rhombohedral Au₃Pb₂Sb₃O₈ in #155 was studied in PBE (remark: doubtful), where its enthalpy of formation equals -0.55 eV/atom. Within revTPSS, a sheet of Re3Te2Se2Br (+1.5% biaxial strain in its plane) is found to have a computed Eg^dir of 1.130 eV. Within MACE-MPA-0 (machine-learned potential), α-quartz silicon dioxide is found to have a second-order elastic constant C44 of 52.40 GPa, a Hill-averaged Poisson ratio of 0.070, a polycrystalline P-wave velocity of 6.076 km/s, a shear sound speed (polycrystalline) of 4.131 km/s and an elastic Debye temperature θD of 565.0 K. In experiments on it, the C44 is 58.65 GPa (α-quartz, single crystal, 298 K), the Poisson's ratio is 0.08 (quartz), the longitudinal speed of sound is 5900 m/s (quartz), the transverse speed of sound is 4.09 km/s (295 K, Voigt-Reuss-Hill average of measured elastic constants) and the Debye temperature is 572 K (α, calorimetric, from low-temperature specific heat). Within PBE, a 2D slab of CrOI (remark: not the ground state) is found to have a computed electronic band gap of 0.23 eV. Within PBEsol, monoclinic GeSi₂N₄ in #11 is found to have an enthalpy of formation of -0.86 eV/atom. Within rigid-ion Morse (force field), orthorhombic BST50 (BaSrTi₂O₆) in #25 ([001] axis strained uniaxially by +0.8%) (remark: doubtful) is found to have a cell volume per atom of 12.5 Å³ per atom. tetragonal ordered Mg₀.₇₅Zn₀.₂₅O in #123 was studied in r2SCAN+rVV10, where its cell volume per atom equals 9.3 Å³ per atom. trigonal Al₂MgSiO₆ in #164 (+3% equibiaxial strain in (0001)) was studied in PET-OMAD-S+D3(BJ) (machine-learned potential), where its energy relative to the unstrained structure equals 23.58 meV atom⁻¹ and its mean in-plane stress σ∥ (positive = tensile) equals 12.03 GPa. Within PBE, monoclinic In₃Li₅O₄ (indium lithium oxide) in #12 is found to have a cell volume per atom of 14.2 Å³ per atom. Within PET-OMat-S (machine-learned potential), Zr3Ga2 in P4/mbm (+1.5% shear strain between [100] and [001]) is found to have an energy relative to the unstrained structure of 1.213 meV atom⁻¹ and a shear stress σs of 1.294 GPa. orthorhombic TiBrCl in #74 was studied in PBE, where its enthalpy of formation equals -1.03 eV/atom. rhombohedral Be₄CdS₃Se₂ in #160 was studied in r²SCAN, where its CBM effective mass equals 0.54 m₀. Within GFN1-xTB (tight binding), trigonal ordered Si₀.₅Ge₀.₅ in #164 (under biaxial strain of +2.4% in the (0001) plane, other dimensions fixed) (remark: without LO-TO splitting) is found to have a highest-frequency Γ mode without LO–TO splitting of 380 1/cm. In the lab, Si0.5Ge0.5 (diamond-type random alloy, Fd-3m) shows a highest zone-centre phonon of 490 cm⁻¹ (film, 300 K, Raman scattering). Within LDA, NaBiTi2O6 in P4mm (+1.5% biaxial strain in the (001) plane) is found to have a strain perpendicular to the (001) plane of -2.086 %. trigonal SnSSe in #164 was studied in PBE+D3(BJ) (remark: doubtful), where its one-third of the trace of the high-frequency dielectric tensor equals 10.32. Within EAM (force field), orthorhombic intermetallic CoCuAl in #74 is found to have a cell volume per atom of 13.7 Å³ per atom.